LDA predicts that In4Bi3P (space group P-43m) has a mixing energy relative to InP and InBi in the F-43m structure of 48.91 meV per atom. r²SCAN predicts that ordered Cd0.5Hg0.5S (space group P3m1) (1 + 1 superlattice) has a largest normal-mode wavenumber at the simulation cell's Brillouin-zone center of 289.6 cm⁻¹. r2SCAN+SOC gives ordered CaCuAs0.5Sb0.5 (space group Amm2) a DOS within ~0.4 eV of E_F of 0.228 states/eV per atom. MS-B86bl predicts that YNa2SbTe4 (space group P2/m) (on the lattice of Na2LaSbTe4) has a calculated E_g^dir of 1.196 eV. HISS gives Al2ZnNiCa (space group I4mm) a wavenumber of the lowest-lying optical phonon at the Brillouin zone centre (negative if imaginary) of 122.2 cm⁻¹. GGA-PBEsol gives zirconium(IV) nitride (Zr3N4) (space group R-3m) an enthalpy of formation of -1.69 eV atom⁻¹. OFR2 predicts that Sr2Cu2MgO2S2 (space group I4/mmm) has a V/N of 15.3 Å³/atom. r2SCAN+rVV10 gives Cu3Ta (space group Fm-3m) a V/N of 12.9 Å³/atom. GGA-PBEsol gives CuNa2KO2 (space group I4/mmm) an enthalpy of formation of -1.11 eV atom⁻¹. HSE06 gives TiIn2F6 (space group C2/m) (+4.5% shear strain between [001] and [010]) a calculated E_g^dir of 2.429 eV. HSE06+D3(BJ) gives PdSnTe4 (space group C2/m) an enthalpy of formation of -0.28 eV atom⁻¹. GGA-PBEsol predicts that Y4CdSe7 (space group Cm) (remark: without LO-TO splitting) has an ω_max(Γ) of 222 cm⁻¹. GGA-PBEsol predicts that β-cristobalite silica (space group I-42d) (+0.8% biaxial strain in the (001) plane) has a calculated E_g^dir of 5.800 eV. Experiment gives unstrained SiO2 (P42/mnm) an optical gap of 8.75 eV (single crystal, 290 K, optical absorption threshold). HSE06 gives scheelite-type calcium molybdate (space group I41/a) (+1% biaxial strain in the (110) plane) a calculated E_g^dir of 5.047 eV, an energy difference ΔE with respect to the unstrained lattice of 1.078 meV per atom and a mean in-plane stress (negative in compression) of 1.324 GPa. When unstrained CaMoO4 (I41/a) is measured, the band gap is 3.87 eV (powder, optical band gap). GGA-PBEsol predicts that BeCu2GeTe4 (space group I-42m) (on the lattice of BeCu2SiTe4) has a DOS within ~0.2 eV of E_F of 0.165 states/eV per atom. PET-OMat-S (machine-learned potential) predicts that Ga2Zn2Ca2Sr (space group R-3m) has a Voigt–Reuss–Hill shear modulus of 22.13 GPa, a Young's modulus (Voigt–Reuss–Hill average) of 53.59 GPa, an elastic constant C11 of 82.57 GPa, an elastic constant C12 of 16.67 GPa, an elastic constant C13 of 20.84 GPa and an elastic constant C33 of 29.08 GPa.